{"compound": "HgCdMgSe3", "space_group": "P3m1, No. 156", "method": "PBEsol+D3(BJ)", "remark": "doubtful: the gap is so narrow that the bands may be inverted", "CBM effective mass [m₀]": 0.04}
{"compound": "PbSi5C6", "space_group": "P3m1", "method": "GFN1-xTB (tight binding)", "CBM effective mass [m₀]": 0.71}
{"compound": "Mo3WS3Te5", "space_group": "Pm, No. 6", "system": "at 3 GPa", "method": "GLLB-SC", "CBM effective mass [m₀]": 0.54}
{"compound": "SrBiO3", "space_group": "P21/c", "system": "+1.5% biaxial strain in the (001) plane", "method": "r²SCAN", "CBM effective mass [m₀]": 0.36}
{"compound": "AlGaIn2P4", "space_group": "Cm, No. 8", "method": "GGA-PBE", "CBM effective mass [m₀]": 0.12}
{"compound": "YInO3", "space_group": "R32", "method": "GGA-PBEsol", "CBM effective mass [m₀]": 0.32}
{"compound": "ZrTi3O8", "space_group": "Cm", "system": "at 10 GPa", "method": "GGA-PBE", "remark": "doubtful", "CBM effective mass [m₀]": 2.08}
{"compound": "ordered Sc0.6In0.4N", "space_group": "R-3m, No. 166", "method": "GGA-PBE", "CBM effective mass [m₀]": 0.62}
{"compound": "NiLiF4", "space_group": "Cmmm, No. 65", "method": "r²SCAN", "CBM effective mass [m₀]": 1.64}
{"compound": "Zn3CdMg2O6", "space_group": "Cm, No. 8", "system": "-2.25% uniaxial deformation along [001]", "method": "GGA-PBEsol", "CBM effective mass [m₀]": 0.20}
{"compound": "WMo3S8", "space_group": "Pmm2", "method": "PBE+D3(BJ)", "remark": "doubtful", "CBM effective mass [m₀]": 0.67}
{"compound": "SnTi2Sr3O9", "space_group": "P4/mmm, No. 123", "method": "r²SCAN", "CBM effective mass [m₀]": 0.67}
{"compound": "MgAlInO4", "space_group": "R3m, No. 160", "method": "DFT-LDA", "CBM effective mass [m₀]": 0.30}
{"compound": "Zn2Na2O3", "space_group": "P43212, No. 96", "system": "(100) biaxial strain, ε = -1%", "method": "r²SCAN", "CBM effective mass [m₀]": 0.30}
{"compound": "Sn3ZrS8", "system": "freestanding sheet, uniaxial strain of +1.5% in the sheet plane, transverse to the shortest primitive vector, no Poisson relaxation", "method": "DFT-LDA", "remark": "doubtful: the differences between the cells may be largely numerical noise or rounding", "CBM effective mass [m₀]": 0.37}
{"compound": "GeTi2O6", "space_group": "C222, No. 21", "system": "in the unit cell of GeHf2O6", "method": "vdW-DF-C09", "CBM effective mass [m₀]": 1.29}
{"compound": "InSc4LaN6", "space_group": "C2/m, No. 12", "method": "GGA-PBEsol", "CBM effective mass [m₀]": 0.43}
{"compound": "In3Ga4AlSe8", "space_group": "P3m1", "system": "+1% uniaxial strain along [1-100]", "method": "PBE+D3(BJ)", "CBM effective mass [m₀]": 0.10}
{"compound": "ordered AlP0.75As0.25", "space_group": "Amm2, No. 38", "method": "r²SCAN", "CBM effective mass [m₀]": 0.31}
{"compound": "CdCaBr4", "space_group": "C2/m, No. 12", "method": "PBEsol+D3", "CBM effective mass [m₀]": 0.33}
{"compound": "BiGaO4", "space_group": "P3121, No. 152", "method": "GGA-PBE", "CBM effective mass [m₀]": 0.39}
{"compound": "CaSr2O3", "space_group": "P-3m1, No. 164", "method": "revPBE+D3", "CBM effective mass [m₀]": 0.52}
{"compound": "ordered Hf0.25Ti0.75O2", "space_group": "Cmmm, No. 65", "system": "+1.5% biaxial strain parallel to (010), zero out-of-plane strain", "method": "GGA-PBE", "remark": "doubtful", "CBM effective mass [m₀]": 1.10}
{"compound": "Be2Li2SiS", "space_group": "P4mm, No. 99", "method": "DFT-LDA", "remark": "doubtful", "CBM effective mass [m₀]": 2.40}
{"compound": "ordered Mg0.25Zn0.75O", "space_group": "P3m1, No. 156", "system": "(10-10) biaxial strain, ε = -1.5%", "method": "GGA-PBEsol", "CBM effective mass [m₀]": 0.21}
{"compound": "Al3GaZn6O12", "space_group": "Cm, No. 8", "method": "GGA-PBEsol", "CBM effective mass [m₀]": 0.25}
{"compound": "Zr2SrBaO6", "space_group": "Pmm2, No. 25", "system": "-3% uniaxial deformation along [001]", "method": "DFT-LDA", "CBM effective mass [m₀]": 0.47}
{"compound": "ZnSiO3", "space_group": "Cm, No. 8", "system": "(001) biaxial strain, ε = +2%", "method": "GGA-PBEsol", "CBM effective mass [m₀]": 0.30}
{"compound": "Mg2Pd3O8", "space_group": "P63mc", "system": "+1.12% shear strain between [1-100] and [0001]", "method": "GGA-PBEsol", "remark": "doubtful: the k-points may have missed a band edge, or a crossing of bands", "CBM effective mass [m₀]": 1.35}
{"compound": "GaN", "system": "(0001) biaxial strain, ε = -1%", "expt.": "unstrained GaN (P63mc): electron mass 0.22 m_e (300 K, experimental literature value)", "method": "GGA-PBE", "CBM effective mass [m₀]": 0.16}
{"compound": "anti-Ruddlesden–Popper Ca4As2O", "space_group": "I4/mmm", "system": "+2% uniaxial strain along [001], other dimensions held", "method": "GGA-PBE", "CBM effective mass [m₀]": 0.27}
{"compound": "Mn2SrO4", "space_group": "C2/c, No. 15", "system": "+0.5% uniaxial deformation along [100]", "method": "GGA-PBE", "remark": "doubtful", "CBM effective mass [m₀]": 1.37}